We ran DFT-PBE on InAl2PAs2 [Imm2] ((010) in-plane biaxial strain of -2.4%) (remark: without LO-TO splitting) and found that its maximum zone-center phonon frequency (no LO-TO splitting) is 424 cm-1. When gamma′-Pt3Al ((001) in-plane biaxial strain of +0.8%) is calculated with MEAM (force field), the energy difference ΔE with respect to the unstrained lattice is 1.503 meV per atom and the avg. in-plane stress (+ = tension) is 2.033 GPa. When PrFe2Ge2 [I4/mmm] (shear strain of +3.38% between the [100] and [001] directions) is calculated with DFT-PBEsol (remark: doubtful), the net magnetic moment μ is 0.3 Bohr magnetons per atom. In experiments on unstrained PrFe2Ge2 (I4/mmm), the saturation moment per atom is 0.6 μB (in a saturating field, along c, 2 K, SQUID magnetisation at 55 kOe). We ran GFN1-xTB (tight binding) on SnSi5Ge6 [Pmm2] (under uniaxial strain of -1.5% in the [100] direction, other dimensions fixed) and found that its energy difference ΔE with respect to the unstrained lattice is 2.161 meV per atom and its uniaxial stress (tension positive) is -1.982 GPa. When a two-dimensional structure of BO2N (uniaxial ΔL/L_0 = -0.5% along the in-plane direction orthogonal to a shortest lattice vector) is calculated with DFT-PBEsol, the resulting in-plane strain in the transverse direction is -0.001 %. We ran DFT-PBE on SnSO5 [Pnma] and found that its cell volume per atom is 16 A^3/atom. We ran PET-OMat-S (machine-learned potential) on Co6AsP [C2] and found that its bulk modulus K is 184 GPa. We ran DFT-PBE on Hf4Zr3Sn [Pmm2] (-1.5% uniaxial deformation along [010]) and found that its mean density of states in a window of roughly ±0.2 eV centred on E_F is 0.871 states/eV per atom, its energy difference ΔE with respect to the unstrained lattice is 2.257 meV per atom and its uniaxial stress (tension positive) is -2.254 GPa. We ran r2SCAN+rVV10 on hexagonal GeSb2Te4 [R-3m] and found that its calculated min. direct gap is 0.232 eV. We ran mBJ on MgZn3O4 [R3m] (-3% uniaxial deformation along [1-100]) and found that its calculated energy gap is 2.8 eV. In the lab, MgZn3O4 (alloy, P63mc) shows a band gap of 3.83 eV (film, optical absorption). When HfZrS2Se2 [P3m1] is calculated with DFT-PBE (remark: doubtful: it includes the strain energy of another functional's geometry), the formation energy from the elements is -1.5 eV/atom. We ran DFT-r2SCAN on Pd3Nb2Se8 [Pbam] ((001) in-plane biaxial strain of -2%) and found that its directionally averaged hole effective mass (harmonic mean) is 0.686 m₀, its energy difference ΔE with respect to the unstrained lattice is 3.632 meV per atom and its avg. in-plane stress (+ = tension) is -1.205 GPa. When AuAg3 [Cmmm] (-1.5% uniaxial deformation along [001]) is calculated with DFT (LDA) (remark: doubtful), the mean Fermi velocity ⟨v_F⟩ is 11.71 10⁵ m/s. When In2Ga2AlSb5 [C222] is calculated with DFT-r2SCAN, the cell volume per atom is 31 A^3/atom. When Pt4Ga7Al [Amm2] is calculated with DFT-PBEsol, the mean density of states in a window of roughly ±0.4 eV centred on E_F is 0.394 states/eV per atom. We ran DFT-PBEsol on NbV3O8 [P2/m] (shear strain of +3.6% between the [100] and [010] directions) and found that its mean density of states in a window of roughly ±0.4 eV centred on E_F is 0.497 states/eV per atom, its DOS spin polarization near E_F is 82.55 %, its maximum atom-resolved spin moment is 1.059 μB, its energy difference ΔE with respect to the unstrained lattice is 4.738 meV per atom and its shearing stress is 4.107 GPa. We ran vdW-DF-cx on K5CuSb2 [R-3m] ((0001) biaxial strain, ε_∥ = +2.4%, ε_⊥ = 0) and found that its calculated energy gap is 0.8 eV. We ran DFT (LDA) on AgGaSeS [I212121] and found that its m_e* is 0.07 m₀. When alpha-quartz germanium(IV) oxide is calculated with rigid-ion Morse (force field), the cell volume per atom is 17 A^3/atom. When GeO2 (P3221) is measured, the volume is 13.54 Å³/atom (298 K, diffraction). When Hf2ZrTiN4 [P2/m] is calculated with revPBE (remark: doubtful: it includes the strain energy of another functional's geometry), the formation energy from the elements is -1.5 eV/atom. When GdInN2 [R-3m] (+3% biaxial strain in the (0001) plane) is calculated with PET-OMat-S (machine-learned potential), the energy difference ΔE with respect to the unstrained lattice is 23.80 meV per atom and the avg. in-plane stress (+ = tension) is 8.624 GPa. We ran DFT-PBEsol on FeRhGe [P-62m] and found that its mass per unit volume is 9.344 g/cm3, its average nearest-neighbor distance ⟨d_NN⟩ is 2.459 angstrom, its unit cell dimension a is 6.437 angstrom, its lattice parameter c is 3.437 angstrom and its mean bond length between the Fe site and its 11 nearest neighbours is 2.720 angstrom. When ZrGeSi2O8 [C2] (C2 order with 50% unlike pairs) is calculated with DFT-PBEsol, the relative energy taking the C2 atomic ordering with 100% unlike-species pairs as zero is -1.293 meV per atom. We ran HSE06@PBE on ZnO (zinc monoxide) and found that its calculated energy gap is 2.4 eV. When it is measured, the band gap is 3.2 eV (300 K).